Task: estimate the HSE06 result for Ta3Nb3C4 (Amm2).
Answer: cell volume per atom 11.9 Å^3/atom

Q: What does AM05 give for Sc2NiTl (P4/mmm)?
A: The cell volume per atom is 18.8 Å^3/atom.

Task: estimate the LDA result for GeSi (Iba2).
Answer: cell volume per atom 18.8 Å^3/atom

Q: What does HSE06 give for Cs2Ag2HfS4 (C222)?
A: The cell volume per atom is 30.1 Å^3/atom.

Task: estimate the LDA result for Y2Ir2Ag (Immm).
Answer: cell volume per atom 19.7 Å^3/atom

Q: What does PET-MAD-S 1.6 (machine-learned potential) give for MgTiRuIr (F-43m) (+2% (111) biaxial strain)?
A: The cell volume per atom is 14.8 Å^3/atom.

Task: estimate the SevenNet-0 (machine-learned potential) result for PbSnO3 (Cmcm).
Answer: cell volume per atom 14.7 Å^3/atom
In experiments on PbSnO3 (Fd-3m), the volume is 15.39 Å³/atom (diffraction).

Task: estimate the HSE06+D3(BJ) result for TiSe2 (P6_3mc) (+0.8% (0001) biaxial strain).
Answer: cell volume per atom 20.8 Å^3/atom
As measured, unstrained TiSe2 (P-3m1) has a volume of 21.80 Å³/atom (diffraction).

Q: What does MACE-MPA-0 (machine-learned potential) give for SrFe2C2 (I4/mmm)?
A: The cell volume per atom is 13.1 Å^3/atom.

Task: estimate the SevenNet-l3i5 (machine-learned potential) result for GeSnO4 (Cc).
Answer: cell volume per atom 19.7 Å^3/atom

Task: estimate the PBEsol result for SnGe5C2 (R3m) (-1.5% biaxial strain in the (0001) plane).
Answer: cell volume per atom 18.1 Å^3/atom

Task: estimate the LDA+U result for YLuTaAsO8 (I-4m2).
Answer: cell volume per atom 13.2 Å^3/atom

Q: What does HISS give for HfTeH2 (R3m)?
A: The cell volume per atom is 13.7 Å^3/atom.

Q: What does rVV10 give for Mo3Se4Te2 (P-3m1)?
A: The cell volume per atom is 23.0 Å^3/atom.

Q: What does LDA give for Al4O4I3Br (Cm)?
A: The cell volume per atom is 18.5 Å^3/atom.

Q: What does HISS give for YNi2Zn3 (P6/mmm)?
A: The cell volume per atom is 15.3 Å^3/atom.

Task: estimate the PBEsol result for Hf2Ir2BiSb (P-4m2).
Answer: cell volume per atom 21.1 Å^3/atom

Q: What does PET-OMat-S (machine-learned potential) give for Al5P4As (I-4m2)?
A: The cell volume per atom is 21.4 Å^3/atom.

Task: estimate the SevenNet-0 (machine-learned potential) result for WC-type ZrSe (P-6m2).
Answer: cell volume per atom 20.5 Å^3/atom

Task: estimate the PET-OMat-S (machine-learned potential) result for AgCuTlInSe4 (I-4).
Answer: cell volume per atom 27.7 Å^3/atom

Q: What does AM05 give for Hf2Si (I4/mcm)?
A: The cell volume per atom is 18.1 Å^3/atom.

Task: estimate the r²SCAN result for Nb2Ru (P-3m1).
Answer: cell volume per atom 16.4 Å^3/atom

Q: What does PBEsol give for TiTa2C2 (Immm)?
A: The cell volume per atom is 12.5 Å^3/atom.

Task: estimate the vdW-DF2 result for GaAl2NP2 (Imm2) (at 4.5 GPa).
Answer: cell volume per atom 17.2 Å^3/atom

Q: What does PBEsol+D3(BJ) give for BaSr3Zn2 (P4mm) ([001] axis strained uniaxially by -1%)?
A: The cell volume per atom is 33.9 Å^3/atom.

Q: What does r2SCAN+D3(BJ) give for BaPbI (R-3m) ([11-20] axis strained uniaxially by +3%)?
A: The cell volume per atom is 44.1 Å^3/atom.

Task: estimate the vdW-DF3-opt2 result for PbO (P6_3/mmc).
Answer: cell volume per atom 17.7 Å^3/atom
As measured, PbO (P4/nmm) has a volume of 19.63 Å³/atom (78 K, diffraction).

Task: estimate the SevenNet-l3i5+D3(BJ) (machine-learned potential) result for Al7P5As2 (R3m).
Answer: cell volume per atom 20.9 Å^3/atom

Q: What does r²SCAN give for Sn3GeSi (R3m)?
A: The cell volume per atom is 29.4 Å^3/atom.

Task: estimate the r²SCAN result for TiSiC2 (R3m) (pressurized to 1.5 GPa).
Answer: cell volume per atom 11.6 Å^3/atom

Q: What does r²SCAN give for Ba2SrB2O6 (C2/m)?
A: The cell volume per atom is 14.7 Å^3/atom.

Task: estimate the HSEsol+SOC result for Ti2V (Cmcm).
Answer: cell volume per atom 15.3 Å^3/atom